PBEsol run on GeSiC2 in R3m, +0.8% biaxial strain in the (0001) plane finished: average electron effective mass = 0.30 m0
CHGNet 0.3.0 (machine-learned potential) run on hexagonal close-packed titanium, under 3 GPa pressure finished: cell volume per atom = 16.8 Å³ per atom; vs expt.: Ti (P63/mmc) at ambient pressure: volume 17.66 Å³/atom (diffraction)
Stillinger-Weber (force field) run on ordered Cd₀.₅Zn₀.₅S in R3m finished: cell volume per atom = 22.2 Å³ per atom
GW (G₀W₀@PBEsol) run on BN (boron nitride) in F4̄3m finished: computed bandgap energy = 6.05 eV; vs expt.: band gap 6.1 eV (zinc blende, indirect)